According to DFT-LDA, MgSnF6 (Fm-3m) has an enthalpy of formation of -3.19 eV/atom.
According to PBEsol+SOC, lonsdaleite-type elemental tin (-1.5% (0001) biaxial strain) has a DOS near EF (about ±0.2 eV) of 0.082 states/eV per atom.
According to r2SCAN meta-GGA, Ba8SbP3 (Amm2) has a crystal density of 4.798 g/cm3, an average nearest-neighbour interatomic distance of 3.332 Å, an a of 7.114 Å, a lattice parameter b of 7.103 Å, a c of 17.99 Å and an average bond length from Sb to its 9 closest atoms of 3.597 Å.
At the r2SCAN meta-GGA level, V2LuYO8 (I-4) (remark: doubtful) shows a me* of 2.66 m_0.
According to PET-OMat-S (machine-learned potential), Pb2Sn2S3Se (Pmmm) has a G_VRH of 24.62 GPa, a modulus of elasticity (Hill average) of 63.42 GPa, a frequency of the highest optical mode at Γ in the computed cell of 196.0 cm⁻¹, a Poisson's ratio from the Hill-averaged bulk and shear moduli of 0.288, a polycrystalline longitudinal sound velocity of 3.595 km s⁻¹ and a S-wave velocity of the polycrystalline material of 1.961 km s⁻¹.
According to PET-MAD-S 1.6 (machine-learned potential), ordered Mg0.2Cd0.8Te (R3m) (uniaxially strained by +0.75% along [1-100]) has a cell volume per atom of 35.0 Å³ per atom.
At the r2SCAN-L level, GaAlIn2N3As (Pm) (remark: doubtful: it includes the strain energy of another functional's geometry) shows a mixing enthalpy with respect to Pm In2Al2N3As and Pm In2Ga2N3As of -4.496 meV atom⁻¹.
At the DFT-LDA level, CuZr2As4 (P-4m2) shows a DOS near EF (about ±0.2 eV) of 0.257 states/eV per atom.
At the N12 level, Ba2Ge3Sn (Pmm2) shows an enthalpy of formation of -0.42 eV/atom.
According to PET-OMat-S (machine-learned potential), LiSrAs (P63/mmc) has a min. optical phonon freq. at Γ (imag. as negative) of 85.81 cm⁻¹.
At the r2SCAN meta-GGA level, CuAu3 (Pm-3m) (-1% (110) biaxial strain) shows a crystal density of 16.95 g/cm3, an average nearest-neighbour interatomic distance of 2.808 Å, a minimum distance from Au to its nearest neighbors of 2.808 Å, a maximum first-shell bond length around gold of 2.876 Å and a perpendicular strain ε⊥ along the (110) normal of 1.401 %.
At the DFT-LDA level, PdTe5 (P2/m) shows an enthalpy of formation of -0.18 eV/atom.
When MgO2 (Pa-3) is measured, the optical gap is 4.41 eV (nanostructure, UV-Vis absorption). At the HSE06 hybrid DFT level, MgO2 (Pa-3) shows a theoretical direct band gap of 6.485 eV.
At the r2SCAN meta-GGA level, Zn3HgCsAs3 (Pmm2) shows a crystal density of 6.343 g/cm3, an average nearest-neighbour interatomic distance of 2.715 Å, an a of 4.245 Å, a lattice parameter b of 4.347 Å, a c of 10.70 Å and an average Hg-site bond length (9 nearest neighbors) of 2.927 Å.
According to SCAN+rVV10, TiZrSr2O6 (C2/m) (remark: doubtful: it includes the strain energy of another functional's geometry) has an enthalpy of formation of -3.65 eV/atom.
At the MACE-MPA-0 (machine-learned potential) level, Au5IrCr2 (I4/mmm) shows an enthalpy of formation of 0.15 eV/atom.
According to DFT-LDA, KLaBaF6 (P3) has a theoretical direct band gap of 6.573 eV.
At the PET-OMat-S (machine-learned potential) level, Al3InP2Sb2 (Cm) (in the unit cell of GaAl3P2Sb2) shows a min. optical phonon freq. at Γ (imag. as negative) of 45.33 cm⁻¹.
At the CHGNet 0.3.0 (machine-learned potential) level, Cu2SrO2 (I41/amd) (uniaxially strained by +1.6% along [110]) shows a cell volume per atom of 15.0 Å³ per atom.
According to HISS, AuFe4Sc (F-43m) has a theoretical Eg of 0.00 eV.
According to r2SCAN+D3(BJ)+SOC, TiBaP2 (C2/m) has a theoretical Eg of 0.00 eV.
According to DFT (PBEsol), In8P3As4Sb (Pm) has a cell volume per atom of 27.9 Å³ per atom.
According to r2SCAN meta-GGA, AlGaSc2N4 (I-4) (+0.8% (001) biaxial strain) has an a of 4.736 Å, a c of 9.043 Å, a crystal density of 3.972 g/cm3, an average nearest-neighbour interatomic distance of 1.966 Å, a minimum distance from Ga to its nearest neighbors of 1.980 Å and a maximum first-shell bond length around gallium of 1.980 Å.
According to PBEsol+SOC, Al3NiTi2 (R-3m) (in the unit cell of Ti2PdAl3) has a theoretical Eg of 0.00 eV.